[PET-OMAD-S+D3(BJ) (machine-learned potential)] ZnSiN2 (R-3m, #166): G_VRH = 120.6 GPa, Young's modulus (Voigt–Reuss–Hill average) = 314.2 GPa, elastic tensor component C11 = 545.4 GPa, elastic tensor component C12 = 146.1 GPa, elastic tensor component C13 = 113.5 GPa, elastic tensor component C33 = 550.1 GPa
[HISS] In3AlAs4 (Pmm2): largest normal-mode wavenumber at the simulation cell's Brillouin-zone center = 357.6 cm-1
[DFT-LDA] CdPdAu6 (I4/mmm, #139) (remark: doubtful): average DOS within approximately ±0.2 eV of the Fermi level = 0.286 states/eV per atom
[DFT-LDA] Al4HfTiO10 (Amm2, #38) (remark: doubtful: it includes the strain energy of another functional's geometry): ΔHf = -3.50 eV/atom
[PET-OMat-S (machine-learned potential)] Al3AsSb2 (P3m1), at 1 GPa: mean atomic volume = 27.4 Å³/atom
[PET-OMat-S (machine-learned potential)] Co2Si (P63/mmc, #194): mean atomic volume = 10.7 Å³/atom; vs experimental value: Co2Si (Pnma): volume = 10.89 Å³/atom (diffraction)
[HSE06+BSE] SrNbNO2 (P4mm, #99), on the lattice of BaNbNO2: exciton binding energy (lowest direct state) = 0.364 eV, index of refraction at 589 nm (excitons included) = 2.327
[r2SCAN meta-GGA] Fr2Cs3NaH6 (Cm, #8): lowest optical phonon frequency at Γ (imaginary shown as negative) = -117.9 cm-1, average electronic part of the relative permittivity = 3.081, long-wavelength refractive index n∞ averaged over polarisation directions = 1.755
[DFT (PBEsol)] Ba4PbTeSe4 (I4/m): directionally averaged hole effective mass (harmonic mean) = 0.251 m_e, G_VRH = 21.30 GPa, Young's modulus (Voigt–Reuss–Hill average) = 54.28 GPa, elastic tensor component C11 = 83.14 GPa, elastic tensor component C12 = 22.18 GPa
[PET-OMat-S+D3(BJ) (machine-learned potential)] tetradymite-type Bi2Te2Se (R-3m), +1.5% uniaxial strain along [1-100]: lowest optical phonon frequency at Γ (imaginary shown as negative) = 39.32 cm-1
[HLE16] Cs2SnBrI3 (Immm, #71): directionally averaged hole effective mass (harmonic mean) = 0.251 m_e
[SevenNet-l3i5 (machine-learned potential)] SrLa2PbO6 (R-3, #148): mean atomic volume = 17.2 Å³/atom
[DFT (PBEsol)] InGaBi2O8 (P-1, #2): G_VRH = 61.92 GPa, Young's modulus (Voigt–Reuss–Hill average) = 163.2 GPa, ν_VRH = 0.318, longitudinal sound speed in the polycrystalline material = 5.405 km s⁻¹, transverse wave speed cT in a polycrystalline solid = 2.794 km s⁻¹, Debye temperature from elastic constants = 398.7 K
[DFT (PBEsol)] CaAu2P (Cm): unit-cell edge length a = 9.942 Å, b lattice parameter = 4.296 Å, lattice constant c = 4.298 Å, volumetric mass density = 9.091 g cm⁻³, average nearest-neighbour interatomic distance = 2.520 Å, lattice angle β of the conventional cell = 112.3 deg
[DFT (PBEsol)] LaHgO6I (P312, #149): Debye temperature from elastic constants = 300.8 K
[r²SCAN+D3(BJ)] epsilon-InSe, at 2 GPa: unit-cell edge length a = 3.969 Å, lattice constant c = 16.31 Å, volumetric mass density = 5.786 g cm⁻³, average nearest-neighbour interatomic distance = 2.623 Å, distance from indium to the closest atom in its first coordination shell = 2.623 Å, largest In–ligand distance in the first coordination shell = 2.755 Å; vs experimental value: InSe (P-6m2) at ambient pressure: a = 4.005, c = 16.64 Å (X-ray diffraction); InSe (phase not stated) at ambient pressure: density = 5.55 g/cm³
[r2SCAN meta-GGA] HgZn5Se2Te4 (P3m1, #156): directionally averaged hole effective mass (harmonic mean) = 0.237 m_e
[HSE06 hybrid DFT] spinel ZnGa2O4 (Fd-3m, #227), +3% uniaxial strain along [110] (remark: without LO-TO splitting): highest-frequency Γ mode without LO–TO splitting = 705 cm-1; vs experimental value: unstrained ZnGa2O4 (Fd-3m): highest zone-centre phonon = 706 cm⁻¹ (powder, Raman)
[GFN1-xTB (tight binding)] Al4As3Sb (Pmm2, #25), at 6 GPa: mean atomic volume = 21.0 Å³/atom
[r²SCAN+D3(BJ)] Sr6AsN (C2/m, #12): mean atomic volume = 39.1 Å³/atom
[MGGAC] In5P2As3 (I-4m2, #119): electron effective mass m* = 0.08 m_e
[vdW-DF-cx] CsBrF2 (R-3m, #166): lowest optical phonon frequency at Γ (imaginary shown as negative) = 76.28 cm-1
[HSE06+D3(BJ)] Tl4O4ClFI2 (Fmm2): ΔHf = -0.76 eV/atom
[r2SCAN meta-GGA] Sc2AlGaN4 (C2/m, #12), +2.4% biaxial strain in the (001) plane, other dimensions held (remark: without LO-TO splitting): highest-frequency Γ mode without LO–TO splitting = 644 cm-1
[r²SCAN+SOC] Cu5In (R32, #155): mean atomic volume = 13.0 Å³/atom
[r2SCAN meta-GGA] MgCd2Zn2S5 (Imm2, #44), +1% biaxial strain in the (001) plane: lowest optical phonon frequency at Γ (imaginary shown as negative) = 44.63 cm-1
[HSE06 hybrid DFT] Pd2Te (P63/mmc, #194): mean atomic volume = 19.3 Å³/atom
[DFT-LDA] Mg3BN3 (P4/mmm) (remark: doubtful: it includes the strain energy of another functional's geometry): ΔHf = -1.06 eV/atom
[PET-OMAD-S (machine-learned potential)] B4NPAs2 (P-4m2, #115): mean atomic volume = 11.0 Å³/atom
[WC] Ta3As (Pm-3n, #223): mean atomic volume = 16.7 Å³/atom; vs experimental value: Ta3As (C2/c): volume = 17.00 Å³/atom (diffraction)
[PET-MAD-S 1.6 (machine-learned potential)] Hf2TiSiC4 (P3m1): bulk modulus K = 159 GPa
[DFT (PBEsol)] wurtzite-stannite ZnAg2SiS4: static εr = 9.2